Computed values

## CsCl-type YCu, in the YRh lattice
DFT (PBEsol) results
calculated band gap: 0.00 eV
measured: unstrained YCu (B2 (CsCl type), Pm-3m): band gap = 0 eV (a metal, no gap)

## cubic ZrO2, at 6 GPa
GW (G₀W₀@PBE) results
calculated band gap: 4.79 eV
measured: ZrO2 (cubic fluorite, Fm-3m) at ambient pressure: band gap = 5.8 eV (indirect)

## monoclinic KNaH2Te2 (Pm), uniaxial strain ε = +1.2% along [010]
HSE06@PBE results
calculated band gap: 2.89 eV

## Ru5GeSi2 (P2/m), -2% biaxial strain in the (100) plane
RPBE results
calculated band gap: 0.00 eV

## SbBiSeTe2, sheet
HSEsol results
calculated band gap: 1.05 eV

## Tl2MgZnH6 (Fm-3m), +2.4% biaxial strain in the (110) plane
GW (G₀W₀@PBE) results
calculated band gap: 1.64 eV

## cubic Al3GaP4 (P-43m), uniaxial strain ε = +1.5% along [001]
SCAN results
calculated band gap: 1.87 eV

## cubic CaZrO3
TPSS results
calculated band gap: 3.44 eV

## orthorhombic Nb2WMoS8 (Pmm2), +3% (010) biaxial strain, out-of-plane dimension fixed
rev-vdW-DF2 results
calculated band gap: 0.00 eV

## monoclinic HgZnGa4S8 (C2)
DFT (r2SCAN) results
calculated band gap: 2.06 eV

## monoclinic NbVO5 (Cm)
hybrid DFT (HSE06) results
calculated band gap: 3.07 eV

## monoclinic In2GaAlN4 (Pc), biaxially strained by +0.8% in the (001) plane
DFT (PBE) results
calculated band gap: 0.69 eV

## orthorhombic Ba2ZnBi2 (Ibam), biaxially strained by -1.5% in the (010) plane
HSE06@PBE results
remark: doubtful: the step to a band edge, which was taken from another method's bands, may not hold here
calculated band gap: 0.52 eV

## inverse spinel Cd2SnO4 (Imma)
DFT (PBE) results
calculated band gap: 0.23 eV

## trigonal Cs2PdC2 (P-3m1), at 1 GPa
GW (G₀W₀@LDA) results
calculated band gap: 2.44 eV

## tetragonal K2PdCl4 (P4/mmm)
HSE06@PBE results
calculated band gap: 3.06 eV
measured: optical gap = 1.83 eV (single crystal, 8 K, optical absorption)

## rhombohedral Pb2ZrTiO6 (R3m)
hybrid DFT (HSE06) results
calculated band gap: 4.04 eV

## orthorhombic CoNi2RhAl4 (Pmmm)
DFT (PBE) results
calculated band gap: 0.00 eV

## tetragonal Pb3ZrTi2O9 (P4mm), +2% (001) biaxial strain, out-of-plane dimension fixed
hybrid DFT (HSE06) results
calculated band gap: 3.01 eV

## NaCl-type LaSe, at 6 GPa
DFT (PBEsol) results
calculated band gap: 0.00 eV
measured: LaSe (NaCl type, Fm-3m) at ambient pressure: band gap = 0 eV (a metal, no gap)

## Mn2ReCSn (P4/mmm), +1% biaxial strain in the (001) plane, other dimensions held
DFT (PBEsol) results
calculated band gap: 0.00 eV

## SnGe11 (P3m1)
AM05 results
calculated band gap: 0.00 eV

## trigonal HfWNbC3 (P3m1), in the HfWVC3 lattice
DFT (PBE) results
calculated band gap: 0.00 eV

## monoclinic GeSb2S2Te2 (Cm)
hybrid DFT (HSE06) results
calculated band gap: 0.16 eV